Calculated properties

Ag3YSi2 (P6/mmm, no. 191)
functional: PBEsol
electronic density of states near the Fermi level (within about 0.2 eV): 0.403 states/eV per atom

Sc2AlLaO6 (P3m1, no. 156)
functional: PBEsol
remark: doubtful: it includes the strain energy of another functional's geometry
heat of formation: -3.13 eV/atom

Pb4AuRh (I422, no. 97), +2% equibiaxial strain in (001), other strain components zero
functional: PET-OMat-S (machine-learned potential)
E_strained − E_unstrained: 7.452 meV/atom
mean in-plane normal stress in the tension-positive convention: 2.240 GPa

In2PAs (R3m, no. 160)
functional: HSE06
calculated E_g^dir: 0.385 eV

Hf2PdH2 (I4/mmm), -1.5% biaxial strain in the (001) plane
functional: PBE
electronic density of states near the Fermi level (within about 0.2 eV): 0.618 states/eV per atom
E_strained − E_unstrained: 1.432 meV/atom
mean in-plane normal stress in the tension-positive convention: -1.393 GPa

Zr3NbC4 (R-3m), +1% biaxial strain in the (0001) plane, other dimensions held
functional: PBE
electronic density of states near the Fermi level (within about 0.2 eV): 0.275 states/eV per atom
E_strained − E_unstrained: 4.384 meV/atom
mean in-plane normal stress in the tension-positive convention: 5.641 GPa

corundum-type Ti2O3 (R-3c, no. 167), ε_[11-20] = +0.5%, uniaxial
functional: PBE
unit-cell parameter a: 5.104 Å
ρ: 4.524 g/cm3
average nearest-neighbour interatomic distance: 2.022 Å
experiment: unstrained Ti2O3 (R-3c): density 4.53 g/cm³ (298 K); unstrained Ti2O3 (rhombohedral, R-3c): a = 5.15 Å

cubic perovskite ZrMgO3
functional: GW (G0W0@PBE)
calculated E_g^dir: 1.965 eV

Sn (R-3, no. 148)
functional: LDA
electronic density of states near the Fermi level (within about 0.2 eV): 0.208 states/eV per atom

GaAlHgS4 (P2, no. 3), sheared by +1.5% between the [010] and [100] axes
functional: MACE-MPA-0 (machine-learned potential)
E_strained − E_unstrained: 0.514 meV/atom
shearing stress: 0.464 GPa

LiOH (P4/nmm, no. 129), ε_[100] = -0.75%, uniaxial
functional: HSE06@PBE
calculated E_gap: 6.16 eV

NbMn2TiO8 (Cmmm, no. 65)
functional: HSEsol
remark: not the ground state; doubtful: differences from other cells or methods may come from unequal k-meshes, smearings or other settings
maximum local spin moment: 2.997 Bohr magnetons

In2GeSiO7 (Cm)
functional: r2SCAN
remark: without LO-TO splitting
maximum zone-center phonon frequency (no LO-TO splitting): 1095 cm^-1

baddeleyite-type NbNO (P21/c), +3% biaxial strain in the (001) plane, other dimensions held
functional: MACE-MPA-0 (machine-learned potential)
E_strained − E_unstrained: 29.27 meV/atom
mean in-plane normal stress in the tension-positive convention: 12.63 GPa

SnSi2O6 (C2, no. 5)
functional: vdW-DF-cx
harmonic average of the effective mass of holes over crystal directions: 2.977 m0

ScYSi2O7 (C2, no. 5)
functional: PBEsol
calculated E_gap: 4.75 eV

WTaSe4, 2D form
functional: PBEsol
electronic density of states near the Fermi level (within about 0.2 eV): 0.544 states/eV per atom

MoWO6 (Cmm2, no. 35), ε_[100] = +1%, uniaxial
functional: PBE
longest O–X distance (X = first-shell neighbor): 1.806 Å
mean strain normal to the load axis: -0.367 %

TiCrLiO4 (Imma, no. 74)
functional: rigid-ion Morse (force field)
modulus of rigidity (Hill average): 77.12 GPa
Hill Young's modulus E_H: 196.3 GPa
Voigt-Reuss-Hill Poisson ratio ν_VRH: 0.273
polycrystalline longitudinal elastic wave velocity v_l: 8.048 km s⁻¹
transverse elastic wave velocity in the polycrystal: 4.497 km s⁻¹
elastic Debye temperature θ_D: 678.0 K

Si5C4Ge (R3m, no. 160)
functional: LDA
atomic volume: 12.0 Å³ per atom

RhW (P4/mmm, no. 123)
functional: r2SCAN
frequency of the lowest Γ-point optical mode (negative values denote imaginary frequencies): 136.6 cm^-1

NiMn2SnO6 (R3)
functional: PBE
atomic volume: 10.8 Å³ per atom

MgGeN2 (R3m, no. 160)
functional: PBE
atomic volume: 12.3 Å³ per atom

YInN2 (R-3m)
functional: rev-vdW-DF2
atomic volume: 13.8 Å³ per atom

MoWN2 (Pmm2, no. 25), sheared by +1.5% between the [001] and [100] axes
functional: PBEsol
average nearest-neighbour interatomic distance: 2.158 Å
minimum first-shell coordination distance d_min of W: 2.146 Å
longest W–X distance (X = first-shell neighbor): 2.185 Å

AlInO3 (R32, no. 155)
functional: optB88-vdW
remark: doubtful
harmonic average of the effective mass of holes over crystal directions: 1.918 m0

Ti3SrBa2O9 (P3m1, no. 156), (001) biaxial strain, ε = +0.75%
functional: PBE
remark: doubtful: the cells may differ in a second way, such as a distortion that only some of them made, so their differences needn't come from the stated change
atomic volume: 13.3 Å³ per atom

AgHF2 (R-3m, no. 166), in the unit cell of NaHF2
functional: PBE
remark: without LO-TO splitting
maximum zone-center phonon frequency (no LO-TO splitting): 1735 cm^-1

Ge5STe4 (Cm)
functional: PBEsol
atomic volume: 24.7 Å³ per atom

Be3ZnO4 (Amm2), +2.25% uniaxial strain along [010], other dimensions held
functional: PBEsol
harmonic average of the effective mass of holes over crystal directions: 1.289 m0

Nb2Hf3O10 (I4/mmm, no. 139)
functional: LDA
remark: doubtful: the average over energy may be far from the value at the Fermi level itself, and can even change the other way
electronic density of states near the Fermi level (within about 0.4 eV): 0.543 states/eV per atom

matlockite (PbFCl) (P4/nmm)
functional: PBEsol
atomic volume: 19.8 Å³ per atom
experiment: volume 20.40 Å³/atom (diffraction)